Simulation summary

crystal & space group & system & theory & remark & result & lab value \\
\hline
C15 LaRh₂ & - & - & MACE-MPA-0 (machine-learned potential) & - & cell volume per atom 19.2 Å³ per atom & volume = 18.63 Å³/atom (diffraction) \\
Rb2Li2SeTe & P4mm & - & PBEsol on HSE06 bands + SOC & - & electron mobility averaged over all directions at 300 K 83.59 cm²/Vs; ab-plane electron mobility μe at T = 300 K 82.26 cm²/Vs; electron mobility along the c axis at 300 K 86.25 cm²/Vs & - \\
LaSc₂NSe₂ & P3̄m1, no. 164 & - & MACE-MPA-0 (machine-learned potential) & - & cell volume per atom 19.4 Å³ per atom & - \\
SrLaAu₂Sn₂ & C2/m, no. 12 & - & HSE06 & - & calculated VBM–CBM gap 0.00 eV & - \\
Ti₂RuSi₂ & Immm, no. 71 & (001) in-plane biaxial strain of +1.6%, no out-of-plane cell relaxation & r2SCAN+SOC & - & calculated VBM–CBM gap 0.00 eV & - \\
Li4SO3H4 & Pm & - & PBEsol & - & ⟨ε∞⟩ 2.893; long-wavelength refractive index n∞ averaged over polarisation directions 1.701 & - \\
lithium magnesium borate & P1̄, no. 2 & with the lattice vectors of LiCdBO₃ & r2SCAN+D3(BJ)-ATM & - & ⟨ε∞⟩ 2.522; long-wavelength refractive index n∞ averaged over polarisation directions 1.588 & - \\
LaHgAsO & P4/nmm, no. 129 & - & r2SCAN+rVV10 & - & average electron effective mass 0.22 m0 & - \\
WVSiGe & Pmm2 & - & r2SCAN+rVV10 & - & density of electronic states g(E) within roughly 0.2 eV on either side of the Fermi level 0.597 states/eV per atom & - \\
Zr₆CB₅ & P4/mmm, no. 123 & with the lattice vectors of Zr₆CN₅ & WC & - & density of electronic states g(E) within roughly 0.4 eV on either side of the Fermi level 0.478 states/eV per atom & - \\
CdZn4S5 & R3m & - & PBEsol+D3 & - & cell volume per atom 20.0 Å³ per atom & - \\
HfTiBS & P-3m1 & - & LDA & doubtful: it includes the strain energy of another functional's geometry & formation enthalpy -1.24 eV per atom & - \\
TaNbCS₂ & C2/m, no. 12 & - & rVV10 & - & cell volume per atom 16.4 Å³ per atom & - \\
Ru₂Si & P6̄2m, no. 189 & - & mBEEF & - & density of electronic states g(E) within roughly 0.2 eV on either side of the Fermi level 0.601 states/eV per atom & - \\
Mn₃Fe₂RuNi₃Ga₃ & Imm2, no. 44 & - & r2SCAN+rVV10 & - & formation enthalpy -0.24 eV per atom & - \\
ordered SiS₀.₅TeSe₀.₅ & Cm, no. 8 & - & r2SCAN+D3(BJ) & - & calculated density 3.743 g/cm³; average nearest-neighbor distance ⟨dNN⟩ 2.292 Å; cell parameter a 11.81 Å; cell parameter along the b axis 5.991 Å; unit cell dimension c 6.118 Å; cell angle beta (conventional cell) 120.0 degrees & - \\
monoclinic zirconia & - & - & TM & - & calculated VBM–CBM gap 3.69 eV & band gap = 5.5 eV \\
Ba₂ZnAl & R3m, no. 160 & - & PBEsol & - & lowest zone-center optical phonon frequency (negative if imaginary) 42.13 cm⁻¹; ρph(300 K) in the ab plane 118.9 micro-ohm cm; ρph(300 K) along c 179.1 micro-ohm cm; electron-phonon coupling parameter 0.716; electron mean free path (EMFP) at 300 K 2.325 nm & - \\
HfZrPtSe6 & P3m1 & - & r2SCAN+rVV10+SOC & - & calculated min. direct gap 0.986 eV & - \\
InGaSSe₂ & R3m, no. 160 & - & r2SCAN+D3(BJ) & - & cell volume per atom 24.4 Å³ per atom & - \\
Cu₃PSSe₃ & Cm, no. 8 & - & PET-OMat-S (machine-learned potential) & without LO-TO splitting & highest phonon wavenumber at q = 0 (without LO–TO splitting) 380 cm⁻¹ & - \\
B₂NP & Pmc2₁, no. 26 & biaxial ε∥ = +1.2%, (001) plane & r2SCAN & without LO-TO splitting & highest phonon wavenumber at q = 0 (without LO–TO splitting) 936 cm⁻¹ & - \\
LiScAlBiO₆ & R3, no. 146 & - & SOGGA & - & ⟨ε∞⟩ 5.188; long-wavelength refractive index n∞ averaged over polarisation directions 2.278 & - \\
NaAgSe & Cmme, no. 67 & with the lattice vectors of NaAgS & PBEsol & - & average nearest-neighbor distance ⟨dNN⟩ 2.513 Å; average Se-site bond length (2 nearest neighbors) 2.409 Å & - \\